DFT results

Within r2SCAN, the (102) Ta2Cu surface in I4/mmm, no. 139 is found to have a γ_surf of 2.5 J m-2.
Ce3Th4O14 in C2/m was studied in HSE06, where its calculated minimum direct band gap equals 3.59 eV, its density ρ equals 8.95 g/cc and its energy above the convex hull of competing phases equals 10 meV per atom.
Sc3RhO in Cmcm, no. 63 was studied in PBEsol, where its magnetic moment equals 0.0 μB/atom.
Within HSE06, Ca(SCN)2 in C2/c, no. 15 is found to have an atomic volume of 18 Å^3/atom. As measured, it has a volume of 17.37 Å³/atom (diffraction).
Nd2AlGe6 in C2/m, no. 12 was studied in r2SCAN (remark: 4f moments left out), where its magnetic moment equals 0.0 μB/atom.
the (001) CaY2O4 surface in Pnma, no. 62 was studied in r2SCAN, where its ionization energy equals 6.0 eV.
BaSn2O5 in Cmce, no. 64 was studied in HSE06 with spin-orbit coupling where it matters, at 300 K, where its conduction-band DOS effective mass from HSE06 equals 0.30 m_0.
Within QSGW, ordered Hg0.5Cd0.5Te0.5Se0.5 in R3m, no. 160 is found to have an Eg^dir (QSGW) of 0.66 eV.
Within derived from a search for surface states (r2SCAN), Sc2TiO5 in Cmcm, no. 63 (remark: may differ on a face or cut of like energy) is found to have a bulk bandgap retention at the surface with a semilocal functional of 93 %.
Within r2SCAN, La3CoGe3 in C2/m is found to have a modulus of rigidity (G) of 37 GPa and an E of 93 GPa.
Within r2SCAN, the (010) surface of Sc3TaN4 in Cmmm (remark: on the ScTaN2 side of (010), next to Ta) is found to have a r2SCAN E_act for surface dissociation of H2 (gas-phase initial state) of 0.496 eV, a r2SCAN activation energy for dissociation of adsorbed H2 of 0.62 eV and a r2SCAN transition-state energy for H2 dissociation of 0.50 eV.
Within r2SCAN, the (102) AgCd2AlSe4 surface in I-42m, no. 121 is found to have a γ_surf of 0.4 J m-2.
Within the study of doping limits (r2SCAN+rVV10, against HSE06's band edges), CuGa3As2Te2 in P-4m2, no. 115 is found to have an n-type dopability limit below the conduction-band minimum (CBM) of 0.411 eV and a Fermi-level limit for hole doping, measured upward from the top of the valence band of -0.41 eV.
The (321) surface of Ag5Zn8 in I-43m was studied in r2SCAN (remark: perhaps lowered by a distortion), where its γ_surf equals 1.1 J m-2.
Within r2SCAN+rVV10, PbBi2Po2S2 in R-3m, no. 166 is found to have a density ρ of 8.47 g/cc, an energy above the convex hull of competing phases of -1 meV per atom and a cohesive energy of the solid of 3.13 eV/atom.
Cu2ZnSnSe3S in P1, no. 1 was studied in HSEsol, where its atomic volume equals 22 Å^3/atom.